Calculated properties

LDA run on Br2 I1 Tl1 (space group C2/m) finished: min. optical phonon freq. at Γ (imag. as negative) = 18.75 1/cm
HISS run on In4NPAs2 (space group R3m), +2% uniaxial strain along [1-100] finished: average volume per atom = 23.9 Å³/atom
TPSS run on BaCa2Br6 (space group P-31m), +1.2% uniaxial strain along [0001] finished: calculated smallest valence-to-conduction band gap at the same k-point = 5.141 eV
MS1 run on Ga1 Si3 Y4 (space group Cm) finished: average volume per atom = 22.3 Å³/atom
HSE06 run on Br6 K2 La1 Rb1 (space group R3) finished: average volume per atom = 42.7 Å³/atom
HSEsol run on Cu1 Y1 Zn1 (space group C2/m) finished: N(E) within ~0.2 eV of EF = 0.526 states/eV per atom
SevenNet-l3i5+D3(BJ) (machine-learned potential) run on Ba2 O5 Rb1 Ta1 (space group Immm) finished: isotropic shear modulus μ (Hill approximation) = 35.54 GPa, Hill-averaged Young's modulus = 93.36 GPa, VRH Poisson's ratio = 0.314, speed of sound (longitudinal, polycrystalline) = 4.537 km/s, polycrystalline shear wave velocity = 2.365 km/s, ΘD (elastic) = 300.4 K
HSE06 run on HfAuNiZn (space group F-43m) finished: N(E) within ~0.2 eV of EF = 0.484 states/eV per atom, average Fermi velocity = 6.230 10⁵ m/s
r2SCAN+rVV10 run on ordered Mg0.25Hg0.75Te (space group Amm2) (remark: doubtful: the gap is so narrow that the bands may be crossed or inverted) finished: calculated energy gap = 0.09 eV
r2SCAN run on C3 In2 N6 (space group R32) finished: average volume per atom = 14.4 Å³/atom
rVV10 run on orthorhombic silicon(IV) sulfide, +3% uniaxial deformation along [100] (remark: doubtful: it relaxed to a cell whose proportions differ from the given one's by over 8%; without LO-TO splitting) finished: maximum zone-center phonon frequency (no LO-TO splitting) = 588 1/cm; vs experimental value: unstrained SiS2 (bulk chain structure of edge-sharing tetrahedra, Ibam): highest zone-centre phonon 630 cm⁻¹ (Raman)
r2SCAN run on ordered Sc0.5Ga0.5N (space group P3m1), -3% uniaxial deformation along [1-100] finished: average transverse strain = 1.023 %
r2SCAN run on ordered ZnGa0.5Al1.5O4 (space group R-3m), +1.2% biaxial strain parallel to (0001) finished: min. optical phonon freq. at Γ (imag. as negative) = 183.0 1/cm, direction-averaged lattice contribution to the thermal conductivity at room temperature = 22.78 W/m-K, κ_lat ⊥ c at room temperature = 22.05 W/m-K, phonon thermal conductivity along the c-axis at room temperature = 24.24 W/m-K, κl,avg (300 K, no isotope scattering) = 23.29 W/m-K
PBEsol run on Al2 Ir6 Zn3 Zr1 (space group Immm) finished: speed of sound (longitudinal, polycrystalline) = 5.079 km/s, polycrystalline shear wave velocity = 2.701 km/s, ΘD (elastic) = 372.6 K
PBEsol run on Al1 As6 In5 (space group Pmm2) finished: average volume per atom = 27.2 Å³/atom
PET-OMat-S (machine-learned potential) run on Ta2PtPd (space group Cmmm) finished: min. optical phonon freq. at Γ (imag. as negative) = 61.05 1/cm
r2SCAN+D4 run on In3GaAl2As6 (space group P3m1) finished: harmonic mean of the directional hole effective masses = 0.140 m_e
SCAN run on Al1 Cu1 Ir1 Ta1 (space group F-43m) finished: average volume per atom = 14.2 Å³/atom
r2SCAN+SOC run on Mg3Ir2PdIn3 (space group P-62m) finished: N(E) within ~0.2 eV of EF = 0.404 states/eV per atom
PBEsol+DMFT run on ordered TiAsTe0.5Se0.5 (space group Imm2) finished: maximum long-time d-shell magnetic moment in the paramagnetic phase = 0.033 Bohr magnetons, largest instantaneous d-shell magnetic moment = 1.590 Bohr magnetons, quasiparticle mass enhancement factor m*/mb = 1.085
MACE-MPA-0 (machine-learned potential) run on Cu2 Pb1 Se4 Zn1 (space group I-42m) finished: average volume per atom = 24.7 Å³/atom
r2SCAN+D3(BJ)+SOC run on Mg1 N4 Zr3 (space group I4/mmm) finished: calculated energy gap = 0.00 eV
r2SCAN run on MnRhCoSi (space group F-43m) finished: lattice parameter a = 5.796 angstrom, volumetric mass density = 8.354 g/cm³, mean nearest-neighbor separation = 2.510 angstrom
rMS-RPBEl run on Ag1 Pt1 Si2 Sr1 (space group I-4m2) finished: N(E) within ~0.2 eV of EF = 0.460 states/eV per atom
HSE06 run on Al2 Co2 Si1 (space group P-3m1), -1% uniaxial deformation along [0001] finished: N(E) within ~0.2 eV of EF = 0.428 states/eV per atom, elastic strain energy = 0.985 meV/atom, uniaxial tensile stress (negative in compression) = -2.721 GPa
PBEsol run on Ga4 Ge1 P2 Se1 (space group I-42m) finished: formation enthalpy = -0.33 eV atom⁻¹
rSCAN run on SrAuSi (space group Pmma) (remark: doubtful) finished: N(E) within ~0.2 eV of EF = 0.310 states/eV per atom
RS-DDH run on ordered Ga0.25Al0.75P0.5As0.5 (space group Pmm2) finished: calculated energy gap = 2.15 eV
MACE-MPA-0 (machine-learned potential) run on ordered HgS0.25Se0.25Te0.5 (space group R3m) finished: isotropic shear modulus μ (Hill approximation) = 14.42 GPa, Hill-averaged Young's modulus = 38.45 GPa, C11 = 62.24 GPa, C12 = 29.35 GPa, C13 = 23.28 GPa, C33 = 68.86 GPa
HSE06 run on ordered Sc0.5In0.5YN2 (space group C2/m) finished: calculated energy gap = 1.98 eV
r2SCAN run on Cu2 P1 (space group Fm-3m) finished: average volume per atom = 13.5 Å³/atom
LDA run on ScCoIr2B2 (space group Cccm), +1% biaxial strain in the (010) plane finished: N(E) within ~0.4 eV of EF = 0.484 states/eV per atom